Calculated properties

We ran PBE on a (11-20)-oriented surface of rhombohedral InBNP (#160) (thickness t = 10.2 Å) and found that its electron affinity is 4.4 eV. In the lab, undoped Ta2O5 (Amm2) shows a band gap of 4.0 eV (powder, diffuse reflectance). We ran PBEsol on a Ti dopant on a Ta site in orthorhombic tantala (#55) (sublattice concentration 1/8) (remark: doubtful) and found that its computed widest gap near the Fermi level is 2.683 eV. When a (001)-oriented surface of tetragonal rutile vanadium dioxide (thickness t = 7.1 Å) is calculated with PBE, the mean distance to the nearest neighbour is 1.834 Å, the distance between the film's outermost nuclei is 5.665 Å and the shortest distance between two atoms is 1.768 Å. We ran PBEsol on tetragonal TiMoN (#109) and found that its lowest optical phonon at the zone centre (negative if imaginary) is 111.5 cm⁻¹. When a (0001)-oriented surface of hexagonal ScZn3 (#194) (thickness t = 6.6 Å) is calculated with PBE, the surface energy is 1.1 J/m². We ran PBE on a (111)-oriented surface of L12 Ni3Fe (#221) (thickness t = 4.1 Å) and found that its largest spin moment on one atom is 2.911 μB. We ran PET-MAD-S 1.6 (machine-learned potential) on monoclinic Ru2Rh (#15) and found that its formation energy is 0.0 eV per atom. We ran HSE06@PBE on a (001)-oriented surface of monoclinic CaMgH4 (#11) (thickness t = 12.0 Å) and found that its electron affinity is 1.6 eV.